crystal & symmetry & system & method & remark & result & measured \\
\hline
Y$_{6}$WO$_{12}$ & R$\bar{3}$, No. 148 & - & HSE & - & volume 13 A^3/atom & volume = 13.48 Å³/atom (diffraction) \\
KPt$_{2}$S$_{3}$ & R$\bar{3}$m, No. 166 & temperature: 300 & Boltzmann equation in PET-MAD, on a structure that the potential relaxed and DFT didn't & - & off-diagonal share of the lattice thermal conductivity at 300 K in an MLIP-based BTE calculation 4 %; relative contribution of four-phonon processes to the scattering of heat-carrying modes at 300 K, from the Boltzmann transport equation with a machine-learned potential 7 %; κ-weighted median phonon MFP (MLIP, BTE, 300 K) 35.3 nm & - \\
KMo$_{3}$Te$_{3}$ & P6$_{3}$/m, No. 176 & wavelength: 633, thickness: 10 & r2SCAN+rVV10, for the best-conducting or the mean polarisation & - & lowest plasmon excitation energy (polarization-averaged or polarized along the best-conducting direction) 0.66 eV; interband onset energy (interband ε₂ = 1, best-conducting or average polarisation) 1.37 eV & - \\
Sc$_{2}$Zr$_{2}$OSe$_{6}$ & P$\bar{1}$, No. 2 & - & r2SCAN+rVV10 & - & ΔH$_{f}$ -2.0 eV atom⁻¹ & - \\
KAuSe & Cmcm, No. 63 & - & r²SCAN & - & density 5.81 g cm⁻³; decomposition energy ΔE$_{d}$ (compound minus competing phases) -20 meV/atom; cohesive energy (E$_{coh}$) 3.12 eV atom⁻¹ & - \\
rubidium germyl (RbGeH$_{3}$) & R3m, No. 160 & - & HSE & - & theoretical band gap E$_{g}$ 3.6 eV & - \\
LaLu$_{5}$Os$_{2}$Rh$_{2}$ & P4/mmm, No. 123 & - & r²SCAN & - & maximum phonon frequency ω$_{max}$ at the Gamma point (no NAC) 167 cm-1; lowest optical phonon frequency 27 cm-1; frequency ω for in-phase motion of lanthanum and its periodic copies 56 cm-1 & - \\
α-sodium aluminum hexafluoride & - & - & HSE & - & theoretical smallest direct gap 9.55 eV & - \\
CaSn$_{6}$Te$_{2}$ & P$\bar{3}$m1, No. 164 & - & GGA-PBEsol & - & density 6.29 g cm⁻³; D(E$_{F}$) 0.46 per eV per atom & - \\
Cs$_{4}$ThO$_{4}$ & P4$_{2}$/nmc, No. 137 & - & r²SCAN & - & volume 27 A^3/atom & - \\
Lu$_{2}$Cd$_{3}$Sn$_{3}$ & R$\bar{3}$m, No. 166 & wavelength: 633, thickness: 10 & r2SCAN, for the best-conducting or the mean polarisation & - & lowest plasmon excitation energy (polarization-averaged or polarized along the best-conducting direction) 13.41 eV & - \\
Mg$_{2}$TaCu$_{3}$P$_{4}$ & P$\bar{4}$2m, No. 111 & - & LDA & - & net spin moment 0.0 Bohr magnetons per atom & - \\
chalcopyrite copper aluminum selenide & - & - & a calculation of effective masses (r2SCAN on HSE06's structure, without spin-orbit coupling) & - & hole effective mass in the lightest direction 0.77 m_0; highest hole effective mass in any crystal direction 1.32 m_0; splitting between the top two valence bands at the VBM 0.16 eV; minimum CB to CB+1 separation ΔE$_{min}$ around the CBM 0.58 eV; minimum splitting between the top two valence bands near the VBM 0.08 eV; average effective mass of the heavier carrier (r2SCAN) 1.07 m_0 & - \\
In$_{5}$Ga$_{3}$ & I4/mcm, No. 140 & - & r²SCAN & - & net spin moment 0.0 Bohr magnetons per atom & - \\
NaAlS$_{2}$ & I4/mcm, No. 140 & - & GGA-PBEsol & - & ΔH$_{f}$ -1.2 eV atom⁻¹ & - \\
NaAlGe & P4/nmm, No. 129 & - & r²SCAN & only rough, in a semimetal & second-highest principal plasma energy divided by the highest 1 & - \\